First-principles data

Calculations on Mg<sub>3</sub>BiPAs<sub>2</sub> (space group P-6m2, No. 187) (at a pressure of 2 GPa) with GGA-PBEsol yield a volume per atom of 27.9 Å³ per atom.
With PET-OMat-S (machine-learned potential), we obtain for NbMoGe<sub>2</sub>Si<sub>2</sub> (space group Pm, No. 6) (+1.5% biaxial strain parallel to (001)) a volume per atom of 16.2 Å³ per atom.
Calculations on In<sub>2</sub>S<sub>3</sub> (space group Cc, No. 9) with PET-OMat-S (machine-learned potential) yield a volume per atom of 27.9 Å³ per atom. Experimentally, In2S3 (R-3c) has a volume of 21.83 Å³/atom (diffraction).
With GGA-PBEsol, we obtain for MgZnO<sub>2</sub> (space group Cm, No. 8) (+3% biaxial strain parallel to (001)) a volume per atom of 12.1 Å³ per atom.
With PET-OMat-S (machine-learned potential), we obtain for Ni<sub>3</sub>Fe<sub>4</sub> (space group C2/m, No. 12) a volume per atom of 11.5 Å³ per atom.
With GGA-PBE, we obtain for ZrSi<sub>4</sub>C<sub>5</sub> (space group R3m, No. 160) a volume per atom of 11.6 Å³ per atom.
Calculations on B33 CuZr with PET-OMat-S (machine-learned potential) yield a volume per atom of 17.5 Å³ per atom.
Calculations on L10 NiFe (space group P4/mmm, No. 123) (-1.5% biaxial strain parallel to (100)) with GGA-PBEsol yield a volume per atom of 10.5 Å³ per atom. Experiment gives unstrained NiFe (P4/mmm) a volume of 11.49 Å³/atom (diffraction).